Formula  Symmetry  System  Theory  Atomic volume [A^3/atom]  measured
intermetallic TiAg2Al  No. 99  -  WC  16.2  -
strontium calcium palladium phosphide (SrCaPd4P4)  No. 65  -  LDA  16.4  -
Sr2SO  P4/mmm  -  PET-OMAD-S (machine-learned potential)  22.3  -
hafnium niobium nitride (HfNbN)  No. 156  -  PBEsol  14.2  -
AlCu  P4/nmm  -  r²SCAN  13.3  AlCu (C2/m): volume = 14.03 Å³/atom (diffraction)
aluminium arsenide  -  uniaxial [001] strain of -1%  PET-MAD-S 1.6 (machine-learned potential)  22.8  unstrained AlAs (F-43m): volume = 22.67 Å³/atom (diffraction)
white tin (elemental tin)  -  biaxial ε_∥ = +1.6%, (001) plane  PET-OMAD-S (machine-learned potential)  27.4  unstrained Sn (I41/amd): volume = 27.05 Å³/atom (diffraction)
Nb2SnC MAX phase  P63/mmc  -  PBEsol  15.6  -
zirconium monosulfide  No. 129  -  PBE  17.9  volume = 19.88 Å³/atom (diffraction)
InGaAlN3  P3m1  -1.6% biaxial strain in the (0001) plane  LAK  12.4  -
zinc blende mercuric telluride  -  at p = 2 GPa  Stillinger-Weber (force field)  32.2  HgTe (F-43m) at ambient pressure: volume = 33.70 Å³/atom (diffraction)
Ni3Sn-type ZrNi3  -  -  PBEsol  12.6  volume = 13.27 Å³/atom (diffraction)